Simulation summary

Nb4Pt in C2/m, (110) surface, 13.0 Å film by DFT-r2SCAN -> computed Eg 0.0 eV
RuNi4Al5 in P4/mmm by DFT (LDA) -> computed Eg 0.0 eV
(0001)-oriented La2O3 surface in R-3c, 10.3 Å film by DFT-HSE06 -> computed Eg 2.9 eV; vs observed: bulk La2O3 (P-3m1): band gap = 5.5 eV (optical edge)
SbSeCl in P3m1, sheet, 3 layers by HSE06+D3(BJ) -> computed Eg 0.3 eV